Within PBE+D3(BJ), a free-standing 2D crystal of Sn₂SSe₃ (space group Cm, #8) (layer number N = 1) (remark: doubtful) is found to have an EA of 5.2 eV.
Within LDA, Fe (space group Fm3̄m, #225) (remark: doubtful) is found to have a near-Fermi-level density of states (DOS, window half-width ≈ 0.4 eV) of 1.605 states/eV per atom.
Zr₂Si₃Ge (space group Pm, #6) was studied in MACE-MPA-0 (machine-learned potential), where its formation energy referenced to the Cmcm phases of ZrGe₂ and ZrSi₂ equals 2.533 meV/atom.
In₂PAs (space group P3m1, #156) was studied in GGA-PBE, where its cell length a equals 4.286 Å and its unit-cell parameter c equals 14.09 Å.
Experimentally, NiAl (Pm-3m) has a = 2.881 Å (diffraction) and a density of 5.86 g/cm³. beta-NiAl was studied in GGA-PBE, where its cell length a equals 2.893 Å, its density equals 5.878 g/cm^3, its average nearest-neighbor distance equals 2.505 Å and its shortest interatomic contact equals 2.505 Å.
Within BLYP, ZrTi₄N₅ (100) (space group C2/m, #12) (film 13.1 angstroms in thickness) is found to have a near-Fermi-level density of states (DOS, window half-width ≈ 0.2 eV) of 0.377 states/eV per atom.
IrRh₂ (112̄0) (space group P3̄m1, #164) (film 5.4 angstroms in thickness) was studied in GGA-PBE, where its near-Fermi-level density of states (DOS, window half-width ≈ 0.2 eV) equals 2.114 states/eV per atom.
SiGe₅C₂ (space group P4̄2m, #111) was studied in PET-OMat-S (machine-learned potential), where its G_H equals 58.89 GPa, its Hill-averaged Young's modulus equals 147.1 GPa, its formation energy referenced to the P4̄3m phases of Si₃Ge₅ and Ge₅C₃ equals 105.6 meV/atom, its ν_H equals 0.249, its Vickers hardness predicted by an empirical model equals 8.892 GPa and its longitudinal wave speed c_L in a polycrystal equals 5.911 km/s.
Within r²SCAN, a (101) film of CaFe2P2 (about 7 Å thick) (remark: doubtful) is found to have a near-Fermi-level density of states (DOS, window half-width ≈ 0.2 eV) of 0.993 states/eV per atom.
Within LDA, Zn_In (site 3 of 3) in In₃GaAl₂N₆ (space group P3m1, #156) (1 of 9 replaced) is found to have a calculated widest gap in the density of states around E_F of 0.546 eV and a calculated electronic gap between occupied and empty levels of 0.000 eV.
When SnO2 (tetragonal, P42/mnm) is measured, the formation enthalpy is -577.6 kJ/mol (298.15 K). Within GGA-PBEsol, SnO2 (space group P3221) (remark: doubtful) is found to have an E_form of -1.4 eV atom⁻¹.
Within GGA-PBE, BaLaBi (010) (space group Imm2, #44) (film 10.4 angstroms in thickness) is found to have an average nearest-neighbor distance of 3.453 Å, a separation of the film's two opposite outermost atomic planes of 9.666 Å and a shortest interatomic contact of 3.280 Å.
Within LDA, CaMg₂S₃O₁₂ (space group P6₃/m, #176) is found to have a calculated band gap of 5.7 eV.
Co₂NiSi₆ (space group I4/mmm, #139) was studied in r²SCAN, where its mean atomic volume equals 13 Å³ per atom.
Within GGA-PBEsol, Vac_K× (next to 8 K) in cubic K₃Sb (32-atom supercell) is found to have a net μ_spin per cell of 0.995 Bohr magnetons and a max. atomic spin moment m_s of 0.043 Bohr magnetons.
Bi_Sn in ZrSnTe₄ (space group P3̄m1, #164) (1 of 4 replaced) was studied in rVV10, where its near-Fermi-level density of states (DOS, window half-width ≈ 0.4 eV) equals 0.522 states/eV per atom.
Vac_Ge× (site 2 of 2) in GeSi₇ (space group Pm, #6) (32-atom supercell) was studied in GGA-PBEsol, where its average outward breathing displacement of the defect's nearest neighbours equals -0.278 Å and its largest displacement magnitude among host-lattice atoms equals 0.355 Å.
Within HSE06@PBE, In₂GaAlAs₄ (010) (space group Cm, #8) (film 6.2 angstroms in thickness) is found to have a calculated lowest direct bandgap of 1.196 eV.
Within GGA-PBE, GaAlAs₂ (112̄0) (space group P3m1, #156) (film 8.0 angstroms in thickness) is found to have an EA of 3.8 eV.
Si7C (space group P-43m) was studied in GGA-PBE, where its mean atomic volume equals 17 Å³ per atom.
δ-AuSn (112̄0) (film 4.3 angstroms in thickness) was studied in GGA-PBE, where its near-Fermi-level density of states (DOS, window half-width ≈ 0.2 eV) equals 0.439 states/eV per atom.
Pb_Al (site 1 of 3) in Ga₃Al₃AsP₅ (space group P1, #1) (1 of 9 replaced) was studied in revTPSS, where its net μ_spin per cell equals 1 Bohr magnetons and its max. atomic spin moment m_s equals 0.087 Bohr magnetons.
A (100) thin film of HfSi (thickness of about 14 Å, with substitution of the outermost Hf by Ti) was studied in optB88-vdW, where its vacuum work function equals 3.4 eV.
Within r²SCAN+D4, Ca2N (space group R-3m) (remark: doubtful: it includes the strain energy of another functional's geometry) is found to have an E_form of -0.9 eV atom⁻¹.